First-principles data

BaAu (No. 194) by PET-OMAD-S (machine-learned potential) (remark: without LO-TO splitting) → highest Γ-point phonon frequency 148 cm⁻¹
HgZn5Se6 (No. 21) by PET-MAD-S 1.6 (machine-learned potential) (remark: without LO-TO splitting) → highest Γ-point phonon frequency 224 cm⁻¹
BaNiO2 (Cmcm), +3.6% shear strain between [001] and [010] by rigid-ion Morse (force field) (remark: doubtful: it relaxed to a cell whose proportions differ from the given one's by over 8%; without LO-TO splitting) → highest Γ-point phonon frequency 621 cm⁻¹
tetragonal PbTiO3 (P4mm) by DFT-PBEsol (remark: without LO-TO splitting) → highest Γ-point phonon frequency 677 cm⁻¹ [measured: highest zone-centre phonon = 626.8 cm⁻¹ (tetragonal perovskite, ceramic, 300 K, unpolarised Raman)]
GeTe2 (No. 14), at 6 GPa by DFT (LDA) (remark: without LO-TO splitting) → highest Γ-point phonon frequency 235 cm⁻¹
In2Al2PAs3 (No. 160) by HISS (remark: without LO-TO splitting) → highest Γ-point phonon frequency 387 cm⁻¹
Mg2PAs3 (No. 36) by DFT-PBEsol (remark: without LO-TO splitting) → highest Γ-point phonon frequency 394 cm⁻¹
PtTe (No. 166), biaxially strained by -1.6% in the (0001) plane by rVV10 (remark: without LO-TO splitting) → highest Γ-point phonon frequency 163 cm⁻¹ [measured: PtTe (R-3m): highest zone-centre phonon = 185.1 cm⁻¹ (film, Raman)]
BaSr3Cl4Br4 (No. 107) by DFT-r2SCAN (remark: without LO-TO splitting) → highest Γ-point phonon frequency 184 cm⁻¹
Si5C (No. 156) by optPBE-vdW (remark: without LO-TO splitting) → highest Γ-point phonon frequency 710 cm⁻¹
K2HfTeO6 (No. 225) by r²SCAN+D3(BJ) (remark: without LO-TO splitting) → highest Γ-point phonon frequency 861 cm⁻¹
In3BN3P (No. 156) by DFT-PBEsol (remark: without LO-TO splitting) → highest Γ-point phonon frequency 902 cm⁻¹